DFT results

At the PBE+D3(BJ) level, simple cubic Sb shows a mean atomic volume of 28.6 Å^3/atom. In the lab, it shows a volume of 31.55 Å³/atom (diffraction).